DFT results

When HfMnAs2 in P-3m1 is calculated with r2SCAN, the bulk modulus is 89 GPa. When TiPd4Zn2Sn in P4/mmm is calculated with r2SCAN, the bulk modulus is 154 GPa. We ran r2SCAN on CaGeSi in R-3m and found that its bulk modulus is 62 GPa. We ran r2SCAN on RbS₂IO₈ in C2/m and found that its bulk modulus is 15 GPa. When Sr₂ScO₃F in P4/nmm is calculated with r2SCAN, the bulk modulus is 105 GPa. Experimentally, CaZnSi2O6 (C2/c) has a bulk modulus of 109.6 GPa (single crystal, high-pressure single-crystal X-ray diffraction). When petedunnite (CaZnSi₂O₆) in C2/c is calculated with r2SCAN, the bulk modulus is 118 GPa. When Sr₂CaAu₆ in P6/mmm is calculated with r2SCAN, the bulk modulus is 61 GPa. When ScPt in Pnma is calculated with r2SCAN, the bulk modulus is 130 GPa. When BaCuAs in P6₃/mmc is calculated with r2SCAN+rVV10, the bulk modulus is 60 GPa. When C13H20Br2O5 in P1 is calculated with r2SCAN+rVV10, the bulk modulus is 12 GPa. When pyrochlore Nd₂Ru₂O₇ is calculated with r2SCAN, the bulk modulus is 201 GPa. We ran r2SCAN on Pd3AuAs8 in R-3 and found that its bulk modulus is 117 GPa. When Y₂Zn₁₆Ga in R3m is calculated with r2SCAN, the bulk modulus is 95 GPa. When YNiRh₄Ga₂ in P4/mmm is calculated with r2SCAN, the bulk modulus is 180 GPa. We ran r2SCAN on Ca6CuAg5 in Cmmm and found that its bulk modulus is 40 GPa. When Sr₂IrPtGa₄ in Amm2 is calculated with r2SCAN, the bulk modulus is 65 GPa. When HfFe₂Al₁₀ in Cmcm is calculated with r2SCAN, the bulk modulus is 129 GPa. We ran r2SCAN+rVV10 on LaTaS₄ in I4₁/amd and found that its bulk modulus is 56 GPa. We ran r2SCAN+rVV10 on Ba₄Hf₃S₁₀ in I4/mmm and found that its bulk modulus is 72 GPa. We ran r2SCAN on ZrV₄Ru₅ in P4/mmm and found that its bulk modulus is 231 GPa. We ran r2SCAN on Li2SrNb2O7 in I4/mmm and found that its bulk modulus is 115 GPa. When LaY2Ag3 in P4/mmm is calculated with r2SCAN, the bulk modulus is 66 GPa. We ran r2SCAN on K₂ZrTeO₆ in Fm-3m and found that its bulk modulus is 169 GPa. We ran r2SCAN+rVV10 on Ba₄ZnIn in P4/mmm and found that its bulk modulus is 15 GPa. When Y₄Bi₂AsSe in P2/m is calculated with r2SCAN+rVV10, the bulk modulus is 71 GPa. We ran r2SCAN+rVV10 on C₄H₁₀CdCl₄F₆N₂ in C2/c and found that its bulk modulus is 16 GPa. We ran r2SCAN+U on SrMnF5 in C2/c and found that its bulk modulus is 66 GPa. When WSb₃(PO₄)₆ in R3 is calculated with r2SCAN+U, the bulk modulus is 58 GPa. When Na₂SnSe₃ in P2₁/c is calculated with r2SCAN+rVV10, the bulk modulus is 18 GPa. When SrIr₂Sn₂ in P4/nmm is calculated with r2SCAN, the bulk modulus is 116 GPa. When Ca₂Pd₃ZnSi₄ in P-4m2 is calculated with r2SCAN, the bulk modulus is 107 GPa. When C₄H₈Cl₃MoO₂ in P-1 is calculated with r2SCAN+rVV10, the bulk modulus is 14 GPa.